Computed values

rVV10 predicts that a 2D sheet of MgSiTe3 [R3m, #160] (1 ML) has a formation energy from the elements of -0.1 eV/atom.

GGA-PBEsol gives a (001) film of Cu3Al2 (about 10 Å thick ({103} on the underlying tetragonal axes)) a work function of 4.5 eV.

GGA-PBE gives a neutral Si vacancy (site 5 of 5) in SnGeSi14 [P-42m] (32-atom cell, from the pure elements) (remark: doubtful: it includes the strain energy of another functional's geometry) a ΔEf of 3.0 eV.

r²SCAN predicts that neutral gallium on the lutetium site (Ga_Lu) in L12 LuGa3 (periodic cell with 32 atoms) has a mean outward displacement of first-shell atoms from the defect site of -0.062 Å and a largest displacement of a host atom of 0.062 Å.

GGA-PBE predicts that a neutral antimony-site vacancy (V_Sb) (site 2 of 7) in InGa4Al2Sb7 [P1, #1] (periodic cell with 28 atoms) (remark: doubtful) has a total spin magnetic moment of the cell of 0.320 μB and a highest spin magnetic moment among all atomic sites of 0.037 μB.

DFT-LDA gives a substitutional gallium impurity at the silicon site (Ga_Si) (site 5 of 9) in ordered Ge0.1Si0.9 [R3m, #160] (1-in-36 replacement) (remark: doubtful: it includes the strain energy of another functional's geometry) a ΔE_sub of 0.7 eV.

PBE+D3 predicts that a neutral Li interstitial in Li2ClBr [P3m1] (36-atom cell, from the pure elements) (remark: doubtful: it includes the strain energy of another functional's geometry) has a ΔEf of 1.8 eV.

GGA-PBEsol gives alpha-cristobalite SiO2 [P4_12_12, #92] a unit-cell parameter a of 5.047 Å and a c-axis lattice parameter of 7.037 Å. Measurements on SiO2 (P41212) find a = 4.979, c = 6.95 Å (low-cristobalite).

GGA-PBEsol predicts that a thin (111)-oriented layer of Nb (~8 Å thick, outermost Nb replaced by Mo) has a work function of 4.3 eV.

optB88-vdW predicts that a 2D sheet of Ge2BiSb3Te8 [Cm, #8] (1 ML) (remark: doubtful) has an electron affinity of 4.2 eV.

MEAM (force field) predicts that CoPd3 [Pm-3m, #221] has a cell volume per atom of 14 Å3/atom.

GGA-PBEsol gives Hf3As2S3 [P-62m, #189] a density of states within about 0.4 eV of the Fermi energy of 0.189 states/eV per atom.

PBE+D3(BJ) gives ordered GaTe0.5S0.5 [P-6m2, #187] a cell volume per atom of 26 Å3/atom.

WC predicts that the (0001) surface of LiHg3 [P6_3/mmc, #194] (7.1 Å thick layer) (remark: doubtful: it includes the strain energy of another functional's geometry) has a surface energy γ of 0.5 J/m².

HSE06@PBE predicts that a 2D sheet of BiSbTe3 [R3m, #160] (2 layers thick) (remark: doubtful) has an ionisation energy of 4.9 eV.

SevenNet-0 (machine-learned potential) predicts that neutral interstitial fluorine (F_i) in Ta2F [Fmmm, #69] (36-atom simulation cell, Ta-rich chemical potentials) (remark: doubtful: it relaxed to a cell whose proportions differ from the given one's by over 8%) has a ΔEf of -0.8 eV.

PBE0@PBE gives epsilon-InSe a calculated largest Eg near the Fermi energy of 1.597 eV and a calculated highest occupied to lowest unoccupied eigenvalue gap of 1.597 eV. When InSe (P-6m2) is measured, the band gap is 1.31 eV (4 K, near-band-edge photoluminescence peak).

SCAN gives the (100) surface of ordered CoGe0.5Si0.5 [P2_1, #4] (18.1 Å thick layer) a work function of 4.6 eV.

r2SCAN+D3(BJ)-ATM gives neutral aluminum on the arsenic site (Al_As) in WZ AlAs (72-atom simulation cell, Al-rich chemical potentials) (remark: doubtful: it includes the strain energy of another functional's geometry) a ΔEf of 3.0 eV.

DFT-LDA gives a substitutional nitrogen impurity at the carbon site (N_C) (5-fold site) in InAl3C3 [P-6m2, #187] (N doping level: 8.33%) a unit-cell parameter a of 3.362 Å, a c-axis lattice parameter of 9.370 Å, an average bond length at the dopant site (5 nearest neighbors) of 2.045 Å and a relative change in volume per atom of -1.154 %.

GGA-PBE gives the (010) surface of NbV [Cmmm, #65] (4.6 Å thick layer) a mean nearest-neighbour distance of 2.576 Å, a slab thickness between the outermost nuclei of 2.313 Å and a shortest interatomic distance of 2.475 Å.

MACE-MPA-0 (machine-learned potential) gives TiSnO4 [I-4m2, #119] a formation energy from the elements of -2.4 eV/atom.

LAK predicts that a substitutional gold impurity at the copper site (Au_Cu) in AlCu [P6_3/mmc, #194] (1-in-18 replacement) (remark: doubtful) has a density of states within about 0.4 eV of the Fermi energy of 0.210 states/eV per atom.

PBE+D3(BJ) gives ordered Mg0.5Cd0.5S [P3m1, #156] a calculated VBM–CBM gap of 1.9 eV.

HSE predicts that a 2D sheet of MgAl2H8 [P-3m1, #164] (2 layers thick) has an electron affinity of 2.8 eV.

r²SCAN predicts that a substitutional germanium impurity at the arsenic site (Ge_As) in Al3N2As [Cm, #8] (1-in-5 replacement) has a density of states within about 0.4 eV of the Fermi energy of 0.080 states/eV per atom.

GFN1-xTB (tight binding) gives the neutral oxygen interstitial (O_i) in ordered WS0.5Se1.5 [P3m1, #156] (periodic cell with 24 atoms) a calculated largest Eg near the Fermi energy of 0.955 eV and a calculated highest occupied to lowest unoccupied eigenvalue gap of 0.955 eV.

GGA-PBEsol predicts that phosphorus on a lattice site (P_C) in a sheet of C (1-in-32 replacement) has an electron affinity of 4.3 eV.

EAM (force field) gives the (11-20) surface of Au6Cu [R-3m, #166] (5.8 Å thick layer) a surface energy γ of 1.5 J/m².

PBE+D3(BJ) predicts that TaMoS4 [Pm, #6] has a density of states within about 0.2 eV of the Fermi energy of 0.440 states/eV per atom.

GGA-PBE predicts that the (100) surface of CaGa [Cmcm] (7.9 Å film) has a calculated VBM–CBM gap of 0.0 eV.

GLLB-SC predicts that a 2D sheet of red HgI2 (3 layers thick) has a harmonic average of the effective mass of holes over crystal directions of 0.595 m_e.